DFT results

formula	space group	system	theory	remark	result	measured
Cu2CaSnSe4	No. 121	-	DFT-PBEsol	-	frequency of the lowest Γ-point optical mode (negative values denote imaginary frequencies) 33.86 cm^-1	-
PbZnSeTe	R3m	-	DFT (LDA)	-	calculated VBM–CBM gap 0.77 eV	-
KAuSeO6	P312	-	MS2	doubtful: it includes the strain energy of another functional's geometry	heat of formation -0.57 eV atom⁻¹	-
VRuS4	No. 14	at 5 GPa	DFT-PBE	-	density of states within about 0.4 eV of the Fermi energy 0.266 states/eV per atom; spin polarisation in the vicinity of the Fermi level 8.56 %; largest on-site spin moment 2.256 μB	-
K2TaBiO6	No. 123	-	PET-MAD-S 1.6 (machine-learned potential)	-	V/N 13.7 Å^3/atom	-
zinc blende gallium antimonide	No. 216	-	r²SCAN+SOC	without LO-TO splitting	top zone-centre optical mode 223 cm^-1	highest zone-centre phonon 225.6 cm⁻¹ (zinc blende, Raman scattering)
thortveitite-type manganese pyrovanadate	-	-	MACE-MPA-0 (machine-learned potential)	-	V/N 13.5 Å^3/atom	volume 12.85 Å³/atom (diffraction)
ordered Cd0.75Zn0.25Te0.5Se0.5	No. 38	-1.2% uniaxial strain along [001]	DFT (r2SCAN)	-	V/N 30.2 Å^3/atom	-
strontium magnesium fluoride	No. 123	-	DFT-PBE	-	frequency of the lowest Γ-point optical mode (negative values denote imaginary frequencies) -53.67 cm^-1; orientationally averaged electronic relative permittivity ε_r,∞ 2.218; long-wavelength refractive index n_∞ averaged over polarisation directions 1.489; birefringence (n_e − n_o) 0.017	-
tin dioxide	No. 137	-	SevenNet-0 (machine-learned potential)	-	V/N 12.0 Å^3/atom	SnO2 (P42/mnm): volume 11.91 Å³/atom (diffraction)
TiAl	P4/nmm	+3% uniaxial strain along [110]	DFT (r2SCAN)	-	calculated VBM–CBM gap 0.00 eV	unstrained TiAl (P4/mmm): band gap 0 eV (metallic, no gap)
Ga3NPAs	No. 156	-	DFT-PBEsol	-	density of states within about 0.2 eV of the Fermi energy 0.092 states/eV per atom	-
Al3Sb2P	No. 119	-	DFT-PBE	-	elastic stiffness c33 86.51 GPa; elastic stiffness c44 40.86 GPa	-
Cd3Zn2S3Se2	Cm	-	DFT-PBEsol	-	electron effective mass 0.10 mₑ	-
InAlO3	No. 155	-	SevenNet-0 (machine-learned potential)	-	V/N 10.9 Å^3/atom	-
half-Heusler HfNiSi	-	at 4 GPa	DFT-PBE	-	calculated VBM–CBM gap 0.70 eV	-
wüstite (iron(II) oxide)	-	-	DFT (LDA)	doubtful: it includes the strain energy of another functional's geometry	heat of formation -1.01 eV atom⁻¹	formation enthalpy -272 kJ/mol, or -1.41 eV/atom (powder, tabulated thermochemical value)
Sb2Se2Te	No. 166	+1% biaxial strain in the (0001) plane	PBE+D3(BJ)	-	strain component in the direction normal to (0001) -1.084 %	-
ordered Sn0.3125Ge0.6875	No. 156	at 1 GPa	DFT (r2SCAN)	-	V/N 26.1 Å^3/atom	-
ordered Ta0.25Nb0.75Co2	No. 156	no spin	DFT (LDA)	-	density of states within about 0.4 eV of the Fermi energy 1.457 states/eV per atom	-
ordered Sr0.5Ca0.5FeO3	No. 123	+3% biaxial strain in the (100) plane	DFT-PBE	-	net magnetic moment μ 0.71 μB per atom	-
WNbS2Te2	No. 156	-3% uniaxial strain along [11-20], other dimensions held	rVV10	-	nearest-neighbor distance averaged over all atoms 2.570 angstrom; d_min(W–first shell) 2.460 angstrom; longest W–neighbour distance in the first coordination sphere 2.773 angstrom	-
Ni4Cu3In7	No. 156	at 5 GPa	DFT-PBEsol	doubtful	density of states within about 0.4 eV of the Fermi energy 0.758 states/eV per atom	-
ordered Ta0.75Nb0.25Ni2	No. 156	+4.5% shear strain between [0001] and [1-100]	LAK	-	density of states within about 0.4 eV of the Fermi energy 1.204 states/eV per atom	-
ordered Si0.5Ge0.375Sn0.125	No. 8	+1.6% uniaxial strain along [010]	GFN1-xTB (tight binding)	-	V/N 24.0 Å^3/atom	-
MnCo4Ni3	No. 115	+1.6% biaxial strain in the (100) plane	DFT-PBEsol	-	net magnetic moment μ 1.37 μB per atom	-
VFeSb	F-43m	-	DFT-PBEsol	-	V/N 15.6 Å^3/atom	-
Cs2AuAsBr6	No. 225	-	DFT-PBEsol	-	ρ 5.363 g/cc; nearest-neighbor distance averaged over all atoms 2.899 angstrom; a 10.80 angstrom; average nearest-neighbor distance at the 2-coordinate Br site 2.700 angstrom	-
ordered Mg0.2Cd0.4Zn0.4Te	No. 12	-	MACE-MPA-0 (machine-learned potential)	without LO-TO splitting	top zone-centre optical mode 176 cm^-1	-
Al3SbAs2	No. 156	-	DFT-PBEsol	-	frequency of the lowest Γ-point optical mode (negative values denote imaginary frequencies) 50.45 cm^-1	-
SrNi2Ge2O7	No. 63	-	PBE+U	-	largest on-site spin moment 1.810 μB	-
CuFe5Se6	No. 164	-3% uniaxial strain along [11-20]	DFT-PBEsol	doubtful	net magnetic moment μ 0.55 μB per atom	-